Calculated properties

Crystal, Space group, System, Theory, Remark, Result, measured
monoclinic CaGeP2O8, C2/c, -, r²SCAN-L, -, cell volume per atom 12 Å³ per atom, "volume 11.48 Å³/atom (293 K, diffraction)"
tetragonal GaCuMg4, I422, -, LDA, -, average DOS within approximately ±0.2 eV of the Fermi level 0.365 states/eV per atom, -
PtCuF4, Immm, -, PBEsol, doubtful, mass density 7.122 g/cm^3, -
CdPb3S3Se, Pmmm, -, r2SCAN, -, mass density 7.297 g/cm^3; ⟨d_NN⟩ 2.869 Å; a-axis lattice constant 4.139 Å; b 5.959 Å; cell parameter along the c axis 8.388 Å; average nearest-neighbor distance at the 6-coordinate Cd site 2.858 Å, -
cubic Cu7Rh, Fm-3m, -, GFN1-xTB (tight binding), -, cell volume per atom 14 Å³ per atom, -
cubic TiZr3Se, Pm-3m, -, SCAN, -, cell volume per atom 24 Å³ per atom, -
monoclinic RhLi3H6, C2/m, -, r2SCAN, -, hole eff. mass (directional harmonic avg.) 0.535 m_0, -
cubic Ni4PdMn, F-43m, UUDD spin arrangement, HSE06, -, average DOS within approximately ±0.4 eV of the Fermi level 0.351 states/eV per atom; largest local spin magnetic moment μ_spin 4.277 Bohr magnetons, -
C10H8Br2Cl2N2Pd, P-1, at 0.5 GPa, r²SCAN+D3(BJ), -, distance from hydrogen to the furthest atom in its first coordination sphere 1.080 Å; ΔV/V -3.818 %, -
C4O6, P21/c, -, rVV10, -, calculated minimum vertical band gap 3.324 eV, -
monoclinic WTa2Te3S3, Cm, -, optPBE-vdW, -, average DOS within approximately ±0.2 eV of the Fermi level 0.287 states/eV per atom, -
monoclinic Hf5Al15La3O37, Cc, -, HSE06, "doubtful: the cells may differ in a second way, such as a distortion that only some of them made, so their differences needn't come from the stated change", calculated band gap E_g 5.7 eV, -